Q: What does PBEsol give for BaSiS3 (#12)?
A: The elastic Debye temperature is 237.2 K.

Q: What does PBEsol give for Sr9Te2Se (C2/m)?
A: The elastic Debye temperature is 142.7 K.

Q: What does PBEsol give for MgAg2SnS4 (#111)?
A: The elastic Debye temperature is 222.7 K.

Task: estimate the LDA result for IrGe (#194).
Answer: elastic Debye temperature 311.5 K
Experiment gives IrGe (Pnma) a Debye temperature of 160 K (polycrystal, calorimetric, T^3 term of normal-state low-temperature heat capacity).

Task: estimate the PET-OMat-S (machine-learned potential) result for Sc2GeTe (#160).
Answer: elastic Debye temperature 297.2 K

Q: What does r2SCAN give for Ru2HfSi (#123)?
A: The elastic Debye temperature is 445.6 K.

Task: estimate the PBEsol result for Ta2V (#139).
Answer: elastic Debye temperature 267.1 K

Q: What does SOGGA give for RhNiP (#216)?
A: The elastic Debye temperature is 420.1 K.

Q: What does PET-OMat-S (machine-learned potential) give for BeCdSnSiP4 (#82)?
A: The elastic Debye temperature is 392.3 K.

Q: What does HSE06 give for Zr2Fe2Al (#71)?
A: The elastic Debye temperature is 381.1 K.

Q: What does SevenNet-0 (machine-learned potential) give for Ga3PAsSb (#8)?
A: The elastic Debye temperature is 239.7 K.

Task: estimate the PBEsol result for LaHgHfBi3 (#11).
Answer: elastic Debye temperature 160.5 K

Task: estimate the PBEsol result for W2MnCr3 (#38).
Answer: elastic Debye temperature 443.2 K

Q: What does PBEsol give for LaInS2 (#166)?
A: The elastic Debye temperature is 227.7 K.

Task: estimate the HISS result for SrMgOTe (#186).
Answer: elastic Debye temperature 278.7 K

Task: estimate the PBEsol result for CaLaS2 (#166).
Answer: elastic Debye temperature 359.7 K

Q: What does PBEsol give for Na4Br2IClF4 (#38)?
A: The elastic Debye temperature is 226.4 K.

Q: What does PBEsol give for LuScIn2N4 (#65)?
A: The elastic Debye temperature is 533.8 K.

Q: What does PBEsol give for Pt3HgO6 (#65)?
A: The elastic Debye temperature is 349.8 K.

Task: estimate the HSE06 result for MgSc2Ga (#123).
Answer: elastic Debye temperature 400.3 K

Task: estimate the optPBE-vdW result for SrAuSi (P-6m2).
Answer: elastic Debye temperature 229.7 K

Task: estimate the HSE06 result for Ba3La (#65).
Answer: elastic Debye temperature 115.0 K

Task: estimate the PBEsol result for Ba4Au2AsP (#10).
Answer: elastic Debye temperature 153.9 K

Q: What does PBEsol give for ordered Ta1.5Nb1.5Pt (#25)?
A: The elastic Debye temperature is 331.7 K.